formula, space group, case, experimental value, method, volume [Å³/atom]
CaAg2, Imma, +3% (010) biaxial strain, unstrained CaAg2 (Imma): volume 23.05 Å³/atom (diffraction), HISS, 25